{"compound": "(0001)-oriented MoB2S4 surface", "space_group": "P-6, #174", "method": "r²SCAN+rVV10", "surface energy [J/m²]": 0.14}
{"compound": "WPt3", "space_group": "C2/m", "method": "r²SCAN", "energy of formation [eV per atom]": -0.31}
{"compound": "Gd2Mo3O12", "space_group": "Pba2", "method": "r²SCAN", "energy of a vacancy of O in a face [eV]": 4.34}
{"compound": "In2Sc4O9", "space_group": "P-3c1, #165", "method": "r²SCAN", "net moment [μB per atom]": 0.00}
{"compound": "SnBiI5", "space_group": "C2/m, #12", "system": "H_i defect", "method": "r²SCAN+rVV10, against HSE06's band edges", "defect's donor level, below the conduction-band bottom [eV]": 1.11, "defect's acceptor level, above the valence-band top [eV]": 1.13, "defect's deepest level, from the nearer band edge [eV]": 1.11}
{"compound": "Ba3TiO5", "space_group": "I4/mcm", "method": "HSE06", "computed least direct gap [eV]": 4.17, "computed band gap with spin-orbit coupling [eV]": 4.15}
{"compound": "Zn8TeSe4S3", "space_group": "P3m1", "method": "r²SCAN", "energy of formation [eV per atom]": -0.83}
{"compound": "Cs2KIn4B4N4", "space_group": "P-6m2", "method": "r²SCAN+rVV10", "energy of formation [eV per atom]": -0.82}
{"compound": "V2O5", "space_group": "P63/m, #176", "method": "r²SCAN+D4", "volume [Å³ per atom]": 14.8, "measured": "V2O5 (Pmmn): volume = 12.91 Å³/atom (diffraction)"}
{"compound": "Sb9Te4", "space_group": "R-3m, #166", "method": "optB88-vdW", "density [g/cm³]": 6.32, "energy above competing phases [meV/atom]": 37, "states at Fermi level [per eV per atom]": 0.41}
{"compound": "Fe3Te4", "space_group": "Fd-3m, #227", "method": "r²SCAN", "density [g/cm³]": 6.39, "energy above competing phases [meV/atom]": 91, "cohesive energy [eV/atom]": 3.32, "states at Fermi level [per eV per atom]": 0.84}
{"compound": "V5Ag8Na2Rb3Cs2O20", "space_group": "I222, #23", "method": "r²SCAN+rVV10", "energy of formation [eV per atom]": -1.81}
{"compound": "(100)-oriented Bi3O2S2I surface", "space_group": "I4mm, #107", "method": "r²SCAN+D4", "surface energy [J/m²]": 0.58}
{"compound": "(01-15)-oriented Cu3InB2O6 surface", "space_group": "R-3, #148", "method": "r²SCAN", "ionization potential [eV]": 4.73}
{"compound": "WZr2HfC4", "space_group": "R-3m, #166", "method": "r²SCAN", "shear modulus [GPa]": 197, "Young's modulus [GPa]": 476}
{"compound": "LiMg7V15AsO32", "space_group": "Cm", "method": "HSE06", "remark": "the magnetic order is undecided", "largest atomic moment [μB]": 2.03, "magnetisation [T]": 0.14, "lead of parallel spins over the best other order [meV per magnetic atom]": -34}
{"compound": "(001)-oriented Mg3Y4Si2 surface", "space_group": "P2/m, #10", "method": "r²SCAN", "surface energy [J/m²]": 0.97}
{"compound": "(0001)-oriented InGeTe surface", "space_group": "R-3m, #166", "method": "r²SCAN+rVV10", "ionization potential [eV]": 5.35}
{"compound": "Cr2B3", "space_group": "Cmcm, #63", "method": "r²SCAN", "volume [Å³ per atom]": 8.0, "measured": "volume = 8.10 Å³/atom (diffraction)"}
{"compound": "(110)-oriented MgCaLi3PN4 surface", "space_group": "P21/m, #11", "method": "r²SCAN", "remark": "may be polar", "surface energy [J/m²]": 1.15}
{"compound": "(101)-oriented Ba3GeO5 surface", "space_group": "P4/ncc, #130", "method": "the study of adsorption in HSE06 (starting from r²SCAN's structures)", "remark": "at this coverage", "adsorption energy of H by HSE06 [eV]": -0.26}
{"compound": "(100)-oriented ZnHgSi2As4 surface", "space_group": "I-4, #82", "method": "r²SCAN", "ionization potential [eV]": 5.16}
{"compound": "Ni13Co20Tm15", "space_group": "F-43m, #216", "method": "r²SCAN", "volume [Å³ per atom]": 14.5}
{"compound": "LuBaHO2", "space_group": "P212121, #19", "method": "r²SCAN", "energy of formation [eV per atom]": -2.67}
{"compound": "Sr2SbAs3O12", "space_group": "P-31m", "method": "a hybrid's calculation of manganese's light (HSE06 ΔSCF on r²SCAN+U's structure, scaled to measurement)", "energy of Mn²⁺'s emission [eV]": 2.57}
{"compound": "IrCa6Sr", "space_group": "C2/c, #15", "method": "r²SCAN", "density [g/cm³]": 2.66, "energy above competing phases [meV/atom]": 21, "cohesive energy [eV/atom]": 2.84, "states at Fermi level [per eV per atom]": 0.68}
{"compound": "Sc3CsSb2Te2", "space_group": "R-3m, #166", "method": "r²SCAN+rVV10", "volume [Å³ per atom]": 29.9}
{"compound": "NaNd12Te14", "space_group": "Pmm2", "method": "r²SCAN+rVV10", "volume [Å³ per atom]": 33.5}
{"compound": "TaBa2As3", "space_group": "Pnma, #62", "method": "an optimally tuned hybrid (PBE-based, with a spin-orbit correction)", "computed excess of the least direct gap over the band gap, by the optimally tuned hybrid [eV]": 0.15}
{"compound": "β-GeSe2", "system": "As_Se defect", "method": "the study of a defect (r²SCAN+rVV10, along one configuration coordinate)", "defect's Huang-Rhys factor": 11.1, "room-temperature width of the acceptor's emission band [eV]": 0.29}
{"compound": "RhBi16Lu15O48", "space_group": "R3, #146", "method": "r²SCANh", "volume [Å³ per atom]": 15.1}
{"compound": "IrNi3La4", "space_group": "R-3m, #166", "method": "r²SCAN", "energy of formation [eV per atom]": -0.36}